Calculated properties

1. TaNbN2 (P-6m2): PET-OMat-S (machine-learned potential) bulk elastic modulus 332 GPa
2. Al2PAs (R3m): PBE+D4 bulk elastic modulus 80 GPa
3. SnSiC2 (P63mc): PET-OMat-S (machine-learned potential) bulk elastic modulus 157 GPa
4. Ba2TiMoO6 (P4/mmm): PET-MAD-S 1.6 (machine-learned potential) bulk elastic modulus 169 GPa
5. WN (P63mc): DFT (r2SCAN) bulk elastic modulus 320 GPa; vs experiment: WN (P-6m2): bulk modulus 342 GPa (powder, hydrostatic volume compression)
6. CsCl-type MnV: DFT (LDA) bulk elastic modulus 286 GPa
7. YSc6InN8 (C2/m): PET-OMAD-S (machine-learned potential) bulk elastic modulus 192 GPa
8. L12 MnPt3: DFT (PBE) (remark: doubtful) bulk elastic modulus 218 GPa
9. ZrTa (Cmmm): DFT (r2SCAN) bulk elastic modulus 136 GPa
10. NbFeCo3Cu3 (P-4m2): MACE-MPA-0 (machine-learned potential) bulk elastic modulus 175 GPa
11. MnCoF4 (Cmmm): PET-OMat-S (machine-learned potential) bulk elastic modulus 91 GPa
12. InAl3O6 (Cm): DFT (PBE) bulk elastic modulus 159 GPa
13. Cu3Au-type AuAg3: DFT (PBEsol) bulk elastic modulus 133 GPa
14. FeVO4 (Cmmm): MACE-MPA-0 (machine-learned potential) bulk elastic modulus 165 GPa; vs experiment: FeVO4 (P2/c): bulk modulus 174 GPa (high-pressure powder XRD)
15. Zn2SSe (P-4m2): SevenNet-0 (machine-learned potential) bulk elastic modulus 64 GPa
16. HgZnSeTe (P3m1): Stillinger-Weber (force field) bulk elastic modulus 53 GPa